Simulation summary

r2SCAN gives the B2 La1 Lu1 O6(210) surface (space group P2_1/m) a surface formation energy of 0.66 J/m^2.
r2SCAN predicts that CrN2 (space group P63/mmc) has a bulk modulus B0 of 345 GPa. Experimentally, it has a bulk modulus of 286 GPa (in situ high-pressure X-ray diffraction).
r²SCAN+rVV10 gives ordered CsInTe0.5S1.5 (space group C2/c) an average volume per atom of 34.7 A^3/atom.
r2SCAN predicts that Al2 La1 Nd1 O6 (space group R32) has a shear modulus G of 109 GPa and a Young's modulus E of 277 GPa.
HSE06 gives Li3La3Te2O12 (space group Ia-3d) a formation energy from the elements of -2.39 eV per atom.
r2SCAN gives Nb6NiIn (space group Pm-3) a formation energy from the elements of -0.01 eV per atom.
Boltzmann equation in r²SCAN+U gives Mo1 O4 Pb1 (space group P2_1/c) (temperature: 300) a κl,avg (300 K, phonon BTE, r2SCAN+U) of 0.71 W/mK, a lowest directional κL at room temperature (r2SCAN+U, phonon BTE) of 0.54 W/mK, a κ_lat anisotropy ratio (max/min) at room temperature from BTE calculations using r2SCAN with a Hubbard U correction of 1.59, a r2SCAN+U average phonon linewidth-to-frequency ratio at room temperature of 6.6 % and a proportion of κ_lat carried by intermode tunnelling at room temperature calculated with r2SCAN+U of 65 %. In experiments on Mo1 O4 Pb1 (I41/a), the thermal conductivity is 1.5 W/(m K) (295 K, quoted from Pinnow et al.).
DD-r²SCANH with spin-orbit coupling gives TlSe-type TlInSe2 a calculated band gap of 1.21 eV. Experimentally, it has a band gap of 1.12 eV (thermal gap from electrical transport).
HSE06 gives pyrochlore Lu2Mn2O7 (temperature: 300) a τ_4ph⁻¹/τ_tot⁻¹ for heat-carrying phonons at room temperature (HSE06, Boltzmann equation) of 17.2 % and a thermal-conductivity-weighted median phonon mean free path at room temperature from HSE06 BTE calculations of 32.7 nm.
Eliashberg theory (on r²SCAN's linear response, with PBEsol's spin-orbit correction) gives C15 TaV2 (space group Fd-3m) (spin-orbit: if heavy) a r2SCAN superconducting coherence length in the clean limit, including any spin-orbit correction of 12 nm, a superconducting gap variation across the Fermi surface (r2SCAN, SOC-corrected where applicable) of 39 % and a r2SCAN λ⟨ω²⟩ with spin-orbit correction where applied of 483 meV².
r2SCAN predicts that H1 Re3 (space group P-3m1) has a total magnetic moment per atom of 0.00 μB/atom.
r²SCAN+rVV10 gives realgar (As4S4) a ρ of 3.55 g/cc, a ΔE vs. competing phases of 24 meV/atom and an atomisation energy per atom of 3.21 eV per atom. Measurements on As4S4 (P21/c) find a density of 3.5 g/cm³ (α, 298 K).
isotropic Eliashberg theory in r²SCAN gives Nb2Ru6B (space group Fm-3m) (spin-orbit: if heavy) an isotropic Eliashberg Tc of 0.7 K.
anisotropic Eliashberg theory in r²SCAN gives As3 Se2 (space group R-3m) (remark: relaxed again to a c axis 11% longer than its try's) a Tc (anisotropic Eliashberg, r2SCAN, any SOC correction included) of 0.8 K.
r2SCAN gives YTa2O6 (space group Pmc21) (remark: the magnetic order is undecided) a total magnetic moment per atom of 0.00 μB/atom.
r²SCAN with independent particles and HSE06's gap, where absorption reaches 1 per μm gives Al6 Au5 Hg1 Li1 Mg11 O24 (space group P-1) a photon energy at which the absorption coefficient reaches 1 μm⁻¹ of 2.58 eV.
revTPSS gives In1 O1 (space group I4/mmm) an average volume per atom of 18.4 A^3/atom.
perturbation theory (r²SCAN) gives Ge3O3N2 (space group Cmc21) (temperature: 300, bands: hse06, carriers: electrons, doping: 19) an ε_inf specified in the AMSET settings of 3.5.
r2SCAN gives B2 Cs3 O6 Sc1 (space group P2_1/c) a shear modulus G of 10.4 GPa and a Young's modulus E of 27.3 GPa.
r2SCAN predicts that O8 Si1 Sn6 (space group P6_3mc) has an average volume per atom of 18.3 A^3/atom. Experiment gives it a volume of 18.77 Å³/atom (diffraction).
r²SCAN, from the Fermi surface predicts that TmS (space group Fm-3m) has a mean free-carrier plasma frequency ωpl of 7.33 eV.
r2SCAN predicts that WBO4 (space group I41/amd) has a site magnetic moment (max.) of 0.43 Bohr magnetons, a saturation magnetization of 0.00 T and an energy change from FM to the most stable non-FM ordering of -84 meV per magnetic atom.
r²SCAN+rVV10, harmonic gives ordered Hg0.5Cd0.5Br2 (space group R-3m) a r2SCAN frequency of the lowest optical mode at Γ (negative values denote imaginary frequencies) of 18 cm-1, a frequency of the top phonon branch at Γ at the r2SCAN level, ignoring LO-TO splitting of 174 cm-1, a minimum r2SCAN phonon frequency at cell-doubling zone-boundary points (negative if imaginary) of 12 cm-1, a largest-magnitude imaginary frequency in the r2SCAN phonon spectrum (shown as negative, 0 if none) of 0 cm-1, a r²SCAN maximum phonon frequency ω_max of 181 cm-1 and a first moment of the normalized r2SCAN phonon density of states of 94 cm-1.
r2SCAN predicts that BaTaO3 (space group Pm-3m) has an energy width ΔE of the transparent range above the lowest plasmon resonance of 0.05 eV, a hyperbolic window width ΔE of 0.00 eV, a CIELAB chroma of 50, a lightness in CIE L*a*b* colour space of 54, an a* (redness/greenness) of 5 and a yellowness (b*) of 49.
HSE06 predicts that Ag3SbSe4 (space group Pmn21) has a calculated band gap of 0.68 eV.
phonons alone in r²SCAN, at 300 K gives Al16 Au1 Cu7 (space group Fm-3m) an electron λ_mfp (300 K, r2SCAN) of 18.5 nm.
r2SCAN gives the (010) surface of Ca5Al2Sb6 (space group Pbam) a surface formation energy of 0.67 J/m^2.
BSE on r²SCAN gives Cs1 F9 In1 Na1 O2 Y2 (space group Amm2) an oxygen K-edge XANES linear dichroic signal of 18.14 Mb and a Bethe-Salpeter exciton binding energy Eb of the first O 1s absorption peak of 5.9 eV.
r²SCAN+U predicts that monoclinic CuNb2O6 has a bulk modulus B0 of 126 GPa.
r2SCAN gives TaS2 (space group R3m) a transport spin polarisation Pt (negative for minority spin) of 0.00 %, a minimum plasma frequency over all directions of 0.63 eV, a max. eigenvalue of the ωp tensor of 4.66 eV, a ρλ figure of merit of 16.1 10⁻¹⁶ Ω m², a ρ × λ (best axis) of 10.8 10⁻¹⁶ Ω m² and a highest ρλ among the transport axes of 514.2 10⁻¹⁶ Ω m².
r²SCAN+rVV10 predicts that Bi1 Li3 Mg1 Se1 (space group R3m) has an average volume per atom of 22.1 A^3/atom.
r2SCAN gives Ga4 Te11 Zn9 (space group Cm) a total magnetic moment per atom of 0.00 μB/atom.